Formula & Space group & Case & Theory & Remark & Calculated band gap [eV] & experimental value \\
\hline
Zn₈S₅Se₃ & P3m1, trigonal & +2% uniaxial strain along [1-100], other dimensions held & r²SCAN & - & 1.93 & - \\
CeSb & Fm-3m & - & TPSS & doubtful: the cell isn't fully relaxed & 0.00 & band gap = 0 eV (a metal, no gap) \\
VCrI₆ & - & free-standing 2D crystal & r²SCAN & doubtful: differences from other cells or methods may come from unequal k-meshes, smearings or other settings & 0.45 & - \\
SrMg₂N₂ & P3̄m1, trigonal & -2.4% biaxial strain in the (0001) plane & GGA-PBEsol & - & 1.71 & - \\
PbZnSSe & Pmm2, orthorhombic & - & HSE06@PBE & - & 0.49 & - \\
Zn₃S₂Se & P3m1, trigonal & - & PBEsol+D3(BJ) & - & 1.52 & - \\
β-Si₃N₄ & - & started as P63 & GGA-PBE & - & 4.32 & Si3N4 (amorphous): band gap = 5.0 eV (approximate value) \\
KLiBi₂O₆ & R3, rhombohedral & - & HSE06@PBE & - & 0.94 & - \\
GeSi₃O₈ & C2/m, monoclinic & - & HSE06@PBE & - & 5.92 & - \\
WMoSe₄ & P6̄m2, hexagonal & +1.5% biaxial strain in the (0001) plane & HSE & - & 1.20 & Mo0.5W0.5Se2 (monolayer, P63/mmc): optical gap = 1.65 eV (monolayer, 12 K, photoluminescence) \\
rhombohedral perovskite KNbO₃ & - & - & GW (G₀W₀@PBE) & - & 3.86 & - \\
Hg6S3Te2Se & P31m & - & HSEsol & - & 0.00 & - \\
IF3 & Cmc21 & +4.5% shear strain between [001] and [010] & HSE06@PBE & - & 3.20 & - \\
Na₂TeO₃ & Pma2, orthorhombic & -0.75% uniaxial strain along [100] & GGA-PBEsol & - & 2.47 & - \\
KScTi2O6 & Amm2 & - & GGA-PBEsol & - & 2.49 & - \\
Si₂GeSn & P4̄m2, tetragonal & +1.2% biaxial strain in the (001) plane & HSE & - & 0.74 & - \\
Sc₃Ga₅BAl₃N₁₂ & P31m, trigonal & -2% biaxial strain in the (10-10) plane & SCAN & - & 2.59 & - \\
CsCdI2Br & C2 & - & HSE & - & 2.43 & - \\
PtAgCuAl & Pmmm & -1% biaxial strain in the (001) plane & LDA & - & 0.00 & - \\
LaAgSeTe & P2₁/c, monoclinic & on the lattice of LaAgSTe & PBE0@PBE & - & 1.98 & - \\
B2 MgPd & - & +3% uniaxial strain along [001], other dimensions held & GGA-PBEsol & - & 0.00 & - \\
TiPtCuAl3 & Amm2 & at 3 GPa & GGA-PBEsol & - & 0.00 & - \\
SrHgPBr & Pmm2 & -2% uniaxial strain along [010] & PBE+D3(BJ) & - & 0.42 & - \\
FeB-type YNi & Pnma, orthorhombic & +0.8% biaxial strain in the (001) plane & rSCAN & - & 0.00 & - \\
AlGaN₂ & P3m1, trigonal & - & PBE+D3(BJ) & - & 2.57 & - \\
InGaAlP3 & Imm2 & -2% biaxial strain in the (001) plane & PBE+D3(BJ) & - & 1.43 & - \\
InGa3O6 & R3 & -0.8% biaxial strain in the (0001) plane & GGA-PBE & - & 2.28 & (In0.25Ga0.75)2O3 (alloy): band gap = 4.55 eV (film) \\
LaNbO₄ & C2/c, monoclinic & on the lattice of YNbO4 & HSE06@PBE & - & 5.65 & unstrained LaNbO4 (monoclinic fergusonite, C2/c): band gap = 4.35 eV (powder, UV-vis diffuse reflectance) \\
BiAlO₃ & R3m, rhombohedral & - & HSE & - & 3.95 & - \\
Ru₂PbSi & P2₁, monoclinic & - & GGA-PBE & - & 0.00 & - \\
Sr2BiTaO6 & R-3 & +1% biaxial strain in the (0001) plane & LDA & - & 2.22 & - \\
Ta₄Al₃Ru & Im3̄m, cubic & - & optB86b-vdW & - & 0.00 & - \\